Calculated properties

We ran mBEEF on SnGa3CN3 in Pm, #6 and found that its formation energy is -0.16 eV/atom.
When Al2RhIr in Fm-3m, #225 is calculated with DFT-PBEsol, the formation energy is -1.01 eV/atom.
We ran BEEF-vdW on InScLiCa in F-43m, #216 and found that its formation energy is -0.20 eV/atom.
We ran DFT-PBEsol on ordered Ba0.2Ca0.8O in C2/m, #12 and found that its formation energy is -2.92 eV/atom.
When LaKFr2I6 in Fm-3m, #225 is calculated with SCAN (remark: doubtful: it includes the strain energy of another functional's geometry), the formation energy is -1.86 eV/atom.
We ran SG4 on GaK2Cs2I5 in C2, #5 (remark: doubtful: it includes the strain energy of another functional's geometry) and found that its formation energy is -1.29 eV/atom.
We ran DFT-PBEsol on ZrAgKF6 in P312, #149 and found that its formation energy is -2.92 eV/atom.
When Pd3ZnY2 in R-3m, #166 is calculated with rVV10, the formation energy is -0.75 eV/atom.
When Al6P5As in P-4m2, #115 is calculated with DFT-r2SCAN, the formation energy is -0.73 eV/atom.
We ran DFT-HSE06 on CdPb5Se3Te3 in P3m1, #156 and found that its formation energy is -0.51 eV/atom.
We ran WC on BaSiN2 in I-42d, #122 and found that its formation energy is -1.39 eV/atom.
We ran r2SCAN+SOC on NbYS4 in P2/c, #13 and found that its formation energy is -1.58 eV/atom.
When InSnP in F-43m is calculated with MS2, the formation energy is 0.43 eV/atom.
We ran DFT-r2SCAN on RuWVC in P-6m2, #187 and found that its formation energy is -0.25 eV/atom.
We ran AM05 on Rh2W in Cmcm, #63 and found that its formation energy is -0.27 eV/atom.
We ran rVV10 on BiSCl in P3m1, #156 and found that its formation energy is -0.81 eV/atom. As measured, BiSCl (Pnma) has a formation enthalpy of -208 kJ/mol (give or take 0.023, at 298 K, from decomposition pressures).
When Zn5Pb in R32 is calculated with DFT-r2SCAN, the formation energy is 0.15 eV/atom.
We ran BEEF-vdW on Rb3PSe4 in I-43m and found that its formation energy is -0.88 eV/atom.
When Ge2Si2C in R3m, #160 is calculated with DFT-PBEsol, the formation energy is 0.37 eV/atom.
When SnNbTi2 in Fm-3m, #225 is calculated with PET-OMat-S (machine-learned potential), the formation energy is -0.27 eV/atom.
We ran OFR2 on TiZr2In in P4/mmm, #123 and found that its formation energy is -0.18 eV/atom.
We ran DFT-r2SCAN on HfSi5C4Ge2 in P3m1, #156 and found that its formation energy is 0.12 eV/atom.
We ran DFT-r2SCAN on CaYSbS in R3m and found that its formation energy is -1.80 eV/atom.
We ran optB88-vdW on Li2AgBiS4 in I-42m and found that its formation energy is -0.67 eV/atom.
When Cd3S2Te in P3m1, #156 is calculated with rSCAN (remark: doubtful: it includes the strain energy of another functional's geometry), the formation energy is -0.68 eV/atom.
We ran PET-OMat-S (machine-learned potential) on TaNi4Ga in F-43m and found that its formation energy is -0.24 eV/atom.
When PtZnTiMg in F-43m, #216 is calculated with DFT-HSE06 (remark: doubtful: it includes the strain energy of another functional's geometry), the formation energy is -0.64 eV/atom.
When Ag5Pb in R32 is calculated with AM05, the formation energy is 0.05 eV/atom.
We ran DFT-r2SCAN on In2PtRhTi2 in P-6m2, #187 and found that its formation energy is -0.60 eV/atom.
We ran PET-MAD-S 1.6 (machine-learned potential) on ordered Ta0.25Nb0.75Pd2 in C2/m, #12 and found that its formation energy is -0.44 eV/atom.
When HfTaF6 in Fm-3m is calculated with DFT-PBEsol (remark: doubtful: a missing or small moment may come from starting with too little spin, or none), the formation energy is -2.77 eV/atom.
We ran DFT-HSE06 on SnGe3 in R3m and found that its formation energy is 0.05 eV/atom.